Computed values

formula & symmetry & system & functional & result & measured \\
\hline
ferroelectric orthorhombic HfO2 & - & - & r2SCAN meta-GGA & calculated minimum direct energy gap 5.165 eV & HfO2 (monoclinic, P21/c): smallest direct gap 5.61 eV (powder, 300 K, diffuse reflectance) \\
monoclinic Co2CrO6Pd3 & C2/m, no. 12 & (001) plane strained biaxially by -0.75% & GGA-PBEsol & net magnetic moment μ 0.25 μB/atom & - \\